First-principles data

GaZnRhIr (F-43m) / vdW-DF-C09 / ΔEf: -0.50 eV/atom
NiWZr2 (P4/mmm) / LAK / mean density of states in a window of roughly ±0.2 eV centred on EF: 0.804 states/eV per atom / Fermi-surface average of vF: 3.999 10⁵ m/s
Si5C3Ge2 (Imm2) / SevenNet-l3i5 (machine-learned potential) / compression modulus: 105 GPa
MoSrSe4 (I4_1/a) / MN12-SX / calculated minimum direct band gap: 1.220 eV
ordered CuInS1.5Te0.5 (C2) / HISS / cell volume per atom: 23.3 Å3/atom
CsKLi2ZrSe4 (P2), -2% uniaxial strain along [100] / HSE06 / calculated minimum direct band gap: 3.428 eV
ilmenite-type NaNbO3 (R-3), +2% biaxial strain in the (0001) plane / PBEsol / cell volume per atom: 13.2 Å3/atom [expt.: unstrained NaNbO3 (R-3): volume = 12.83 Å³/atom (diffraction)]
Cd2Mg3ZnS6 (P1) / r2SCAN / static relative permittivity: 7.5
Zr2C (C2/m) / PET-OMat-S (machine-learned potential) / cell volume per atom: 17.3 Å3/atom
Ti2MgO5 (Pmmn) / PET-MAD-S 1.6 (machine-learned potential) / cell volume per atom: 11.9 Å3/atom [expt.: Ti2MgO5 (Cmcm): volume = 11.37 Å³/atom (diffraction)]
Zn3CaMgO5 (Imm2) / SOGGA / ΔEf: -1.89 eV/atom
ZrS2Br2 (C2/m), +2% biaxial strain in the (001) plane, other dimensions held / r²SCAN+D3(BJ) (remark: without LO-TO splitting) / highest-frequency Γ mode without LO–TO splitting: 555 cm^-1